Calculated properties

Task: estimate the DFT-PBE result for BiTaS₂Se₂ in Cm, monoclinic (-1.5% [010] uniaxial strain).
Answer: density of electronic states g(E) within roughly 0.2 eV on either side of the Fermi level 0.294 states/eV per atom

Q: What does PBE+U give for Mn₄V₃PbO₁₂ in R3̄, rhombohedral?
A: The a is 10.85 Å and the lattice parameter c is 6.484 Å.

Task: estimate the rev-vdW-DF2 result for AlB2-type TiB2 in P6/mmm.
Answer: density of electronic states g(E) within roughly 0.2 eV on either side of the Fermi level 0.136 states/eV per atom

Q: What does MACE-MPA-0 (machine-learned potential) give for B2 AgCd?
A: The ΔE_f is -0.06 eV atom⁻¹.
Experimentally, it has a formation enthalpy of -10.9 kJ/mol (298 K).

Task: estimate the rev-vdW-DF2 result for CuInClBr in Amm2, orthorhombic (remark: doubtful).
Answer: directionally averaged hole effective mass (harmonic mean) 0.875 mₑ

Task: estimate the r²SCAN+rVV10 result for WMo₂VSeO₇ in Cm, monoclinic.
Answer: density of electronic states g(E) within roughly 0.4 eV on either side of the Fermi level 0.168 states/eV per atom

Task: estimate the SevenNet-l3i5 (machine-learned potential) result for CuAu2AgSn4 in P2/m (remark: without LO-TO splitting).
Answer: highest optical phonon frequency at Γ 162 cm^-1

Q: What does DFT-PBEsol give for ZnTlGaO₄ in R3m, rhombohedral?
A: The average volume per atom is 12.3 Å3/atom.

Task: estimate the LAK result for Nb3Mo3C4 in P4mm.
Answer: density of electronic states g(E) within roughly 0.2 eV on either side of the Fermi level 0.447 states/eV per atom

Task: estimate the MACE-MPA-0 (machine-learned potential) result for Pd₂AuNiGe₂ in P6̄m2, hexagonal.
Answer: ΔE_f -0.18 eV atom⁻¹

Q: What does DFT-PBE give for Pb2NbSnO6 in P4/mmm?
A: The average volume per atom is 14.1 Å3/atom.

Q: What does PET-OMat-S (machine-learned potential) give for BaEuNi4P4 in C2/m (+1.2% biaxial strain in the (100) plane)?
A: The average volume per atom is 17.3 Å3/atom.

Q: What does DFT-r2SCAN give for ScCu₂AlO₄ in P3̄m1, trigonal?
A: The compression modulus is 164 GPa.

Q: What does DFT-PBE give for L10 NiFe in P4/mmm, tetragonal (-1.6% [001] uniaxial strain)?
A: The average volume per atom is 11.3 Å3/atom.
When unstrained NiFe (P4/mmm) is measured, the volume is 11.49 Å³/atom (diffraction).

Task: estimate the DFT-r2SCAN result for InGaAlN₃ in Cm, monoclinic.
Answer: average volume per atom 12.3 Å3/atom

Q: What does DFT-r2SCAN give for Cu₂InGaO₄ in P3̄m1, trigonal?
A: The lowest optical-branch frequency at the BZ center (negative for an imaginary mode) is 32.45 cm^-1.